Measurements on CsCdBr3 (P63/mmc) find an optical gap of 4.1 eV (experimental value quoted from earlier work). CsCdBr3 [P63/mmc] was studied in HSE, where its theoretical smallest direct gap equals 4.12 eV.
the Y3Pd2(21-31) surface [R-3] was studied in r2SCAN+rVV10, where its E_surf equals 1.25 J/m2.
the K2Ca(SeO3)2(0001) surface [R-3m] was studied in r2SCAN+rVV10, where its IP equals 4.66 eV.
Lu2ReIr3 [P63/mmc] was studied in r²SCAN, where its shear modulus G equals 94 GPa and its elastic modulus (E) equals 247 GPa.
Within r2SCAN+rVV10, ZnIn2SnAs4 [I-42m] is found to have a bulk elastic modulus of 62 GPa.
NZP-type CsHf2(PO4)3 was studied in r²SCAN, where its elongation ratio of the Wulff shape equals 1.16, its ECS flatness equals 1, its dominant facet family's share of the equilibrium crystal shape (ECS) area equals 88 %, its average surface energy γ_avg of the Wulff particle equals 0.84 J/m2, its formation energy E_f of 5 nm NPs equals -2.888 eV per atom and its Wulff crystal sphericity equals 0.84.
Within r²SCAN, Cd15Be8TaO24 [P1] is found to have a net magnetization of 0.00 μB/atom.
the HgBeSi2N4(100) surface [I-4] was studied in r²SCAN, where its E_surf equals 1.57 J/m2.
Within an optimally tuned hybrid with spin-orbit coupling, CdAsP [Pna21] is found to have a theoretical E_gap of 1.89 eV.
Within r2SCAN+rVV10, Cs3Ca2F7 [I4/mmm] is found to have a ΔH_f of -3.65 eV per atom.
Sc2CH2 [P-3m1] was studied in r²SCAN, where its bulk elastic modulus equals 122 GPa.
Within r²SCAN, Hf2Co3Ni4 [C2/m] is found to have a volume per atom of 12.6 Å3/atom.
SnGe3Te4 [R3m] was studied in HSE, where its theoretical smallest direct gap equals 0.22 eV.
Within r2SCAN+rVV10, the (110) surface of VMo2O6 [P42/mnm] is found to have an E_surf of 1.19 J/m2.
Bi2TeSe6 [C2/m] was studied in r2SCAN+D4, where its theoretical E_gap equals 0.00 eV.
Within HSE06 with spin-orbit coupling where it matters, at 300 K, Tl6WO12 [R-3] is found to have a conduction-band DOS effective mass from HSE06 of 0.19 m_e.